At the PBE level, FeCoNi [I4mm] shows a magnetization M of 1.64 Bohr magnetons per atom. In the lab, Fe0.333Co0.333Ni0.333 (alloy, Fm-3m) shows a saturation moment per atom of 1.702 μB (5 K, SQUID magnetometry).

According to PBE+U, GdNiGeSi2 [P2/m] has a magnetization M of 0.00 Bohr magnetons per atom.

At the PBE+U level, ScFe2O4 [I41/a] shows a magnetization M of 0.00 Bohr magnetons per atom.

According to r2SCAN, Na2LiCr4O8 [Pmmn] has a magnetization M of 0.73 Bohr magnetons per atom.

At the LDA level, a two-dimensional (2D) nanosheet of TiVTe4 shows a magnetization M of 0.20 Bohr magnetons per atom.

At the LDA level, MnZnSSe [Cm] shows a magnetization M of 0.00 Bohr magnetons per atom.

At the LAK level, MgNiFe4O8 [R3m] (-0.8% isotropic strain within the (0001) plane) (remark: not the ground state) shows a magnetization M of 1.57 Bohr magnetons per atom. Measurements on MgNiFe4O8 (alloy, Fd-3m) find a saturation moment per atom of 0.2132 μB (nanostructure, 5 K, SQUID saturation magnetization).

At the r2SCAN level, R-manganese dioxide (+3% isotropic strain within the (001) plane) shows a magnetization M of 0.00 Bohr magnetons per atom.

According to PBE, MnFe2Al [I4/mmm] ((100)-plane biaxial strain: +1.5%, cell clamped out of plane) has a magnetization M of 0.00 Bohr magnetons per atom. In the lab, unstrained MnFe2Al (Fm-3m) shows a saturation moment per atom of 0.3425 μB (2 K, spontaneous magnetization).

According to PBEsol, CoSn [P63/mmc] has a magnetization M of 0.40 Bohr magnetons per atom.

According to rev-vdW-DF2, CrSbS3 (chromium antimony trisulfide) [P3m1] has a magnetization M of 0.60 Bohr magnetons per atom.

At the r2SCAN level, Na8CrO6 [P63cm] shows a magnetization M of 0.13 Bohr magnetons per atom.

At the r2SCAN level, FeRu [Pm-3m] (+1% isotropic strain within the (001) plane) shows a magnetization M of 0.00 Bohr magnetons per atom.

According to PBE+rVV10L, a two-dimensional (2D) nanosheet of CuNi2I6 (remark: doubtful) has a magnetization M of 0.38 Bohr magnetons per atom.

According to r2SCAN, CsCuFeF6 [C2/c] has a magnetization M of 0.00 Bohr magnetons per atom.

According to PBE, Mn2HgTe3 [I-4m2] (collinear AFM, moments changing sign from one (100) plane to the next) has a magnetization M of 0.00 Bohr magnetons per atom.